Calculated properties

WAs₂ (C2/m, monoclinic) by DFT (PBEsol) (remark: without LO-TO splitting) => highest zone-center phonon 296 cm-1
Sn2GeSi5 (P-42m), +3% uniaxial strain along [110] by DFT (r2SCAN) => mean transverse strain -0.623 %
BeHg₃S₄ (P4̄3m, cubic) by DFT (PBEsol) (remark: without LO-TO splitting) => highest zone-center phonon 480 cm-1
Sr4N2HI (R-3m), on the lattice of Ba4N2HI by hybrid DFT (HSE06) => theoretical smallest direct gap 2.571 eV
AgZr2Al (P4/mmm) by BEEF-vdW => lowest optical phonon at the zone centre (negative if imaginary) 106.5 cm⁻¹
Ta2NbN3 (Amm2) by SevenNet-0 (machine-learned potential) => bulk modulus 331 GPa
In₂SbPS₆ (Pmn2₁, orthorhombic) by DFT (PBEsol) => formation energy -0.38 eV/atom
VF₂Cl₂ (P2/c, monoclinic) by r²SCAN+D3(BJ) (remark: doubtful: two programs disagree under rVV10) => lattice constant b 7.598 Å, shortest distance from F to its first shell of neighbours 1.816 Å, longest distance from F to its first shell of neighbours 1.816 Å
InPb (P4/mmm) by WC => density of states within about 0.2 eV of the Fermi level 0.507 states/eV per atom, mean Fermi velocity 12.17 10⁵ m/s
SiO₂ (I4/m, tetragonal) by DFT (PBEsol) => lowest optical phonon at the zone centre (negative if imaginary) 229.3 cm⁻¹, mean lattice thermal conductivity at 300 K 51.16 W/(m K), lattice thermal conductivity across the c axis at 300 K 35.62 W/(m K), lattice thermal conductivity along the c axis at 300 K 82.25 W/(m K), mean lattice thermal conductivity at 300 K with a single isotope of each element 51.68 W/(m K) [experimental value: SiO2 (P3121): thermal conductivity 6.2 W/(m K) (in the basal plane, 295 K, beam-offset frequency-domain thermoreflectance); SiO2 (amorphous, fused quartz glass): thermal conductivity 1.4 W/(m K); SiO2 (quartz, P3121): thermal conductivity 11 W/(m K) (single crystal, along c, 273 to 290 K)]
RbKBaSrCl6 (R3) by PET-OMAD-S+D3(BJ) (machine-learned potential) => elastic constant C44 14.15 GPa, Poisson's ratio (Hill average) 0.315, longitudinal speed of sound in a polycrystal 3.515 km/s, transverse speed of sound in a polycrystal 1.827 km/s, elastic Debye temperature 188.9 K
MgGe2 (R-3m) by TM => formation energy -0.08 eV/atom